First-principles data

Calculations on Sc<sub>2</sub>PBi [P6<sub>3</sub>/mmc, #194] with r²SCAN yield a mean atomic volume of 22.6 Å^3/atom.

Calculations on Ag<sub>4</sub>Zn<sub>2</sub>Si<sub>2</sub>Se<sub>3</sub>S<sub>5</sub> [P1, #1] (uniaxial strain ε = +4.5% along [100]) with r²SCAN yield a mean atomic volume of 22.4 Å^3/atom.

With MACE-MPA-0 (machine-learned potential), we obtain for KSeO<sub>2</sub>F (potassium fluoroselenite) [P2<sub>1</sub>/m, #11] a mean atomic volume of 20.7 Å^3/atom.

Calculations on FePd (iron palladium) [I4<sub>1</sub>/amd, #141] with PBEsol yield a mean atomic volume of 13.2 Å^3/atom.

Calculations on K<sub>2</sub>PbBiSb [Ima2, #46] with PBEsol yield a mean atomic volume of 41.6 Å^3/atom.

With rVV10, we obtain for ThK2Br6 [P-31m] a mean atomic volume of 38.9 Å^3/atom.

With optB88-vdW, we obtain for BaSr<sub>3</sub>Pd [I4mm, #107] a mean atomic volume of 42.5 Å^3/atom.

Calculations on InAlSeS [P3m1, #156] with rVV10 yield a mean atomic volume of 26.1 Å^3/atom.

Calculations on rock-salt CdS [Fm-3m] (-1% biaxial strain in the (110) plane) with MACE-MPA-0 (machine-learned potential) yield a mean atomic volume of 20.6 Å^3/atom. Measurements on unstrained CdS (F-43m) find a volume of 24.81 Å³/atom (diffraction).

Calculations on RbScTe<sub>2</sub> [P6<sub>3</sub>/mmc, #194] with r²SCAN yield a mean atomic volume of 34.4 Å^3/atom.

With r²SCAN, we obtain for BaMg<sub>2</sub>As<sub>2</sub> [Fddd, #70] a mean atomic volume of 27.4 Å^3/atom.

Calculations on YCr<sub>2</sub>GeSi [I4mm, #107] with r²SCAN (remark: not the ground state; doubtful) yield a mean atomic volume of 17.8 Å^3/atom.

With SOGGA11, we obtain for Ba2SrGa3 [P-1] a mean atomic volume of 43.7 Å^3/atom.

With r²SCAN, we obtain for RbHgScF<sub>6</sub> [P312, #149] a mean atomic volume of 19.2 Å^3/atom.

Calculations on GeC [P-6m2] (-1% biaxial strain in the (0001) plane) with GFN1-xTB (tight binding) yield a mean atomic volume of 12.5 Å^3/atom.

With HISS+SOC, we obtain for MgY<sub>3</sub>C [Pm-3m, #221] a mean atomic volume of 24.9 Å^3/atom.